First-principles data

We ran GGA-PBEsol on tetragonal Sc3Pt2Au (P4/mmm, tetragonal) and found that its bulk modulus is 138 GPa.

When normal spinel ZnV2O4 is calculated with PET-OMat-S (machine-learned potential) (remark: not the ground state), the volume is 11.2 Å³/atom. In experiments on ZnV2O4 (Fd-3m), the volume is 10.62 Å³/atom (diffraction).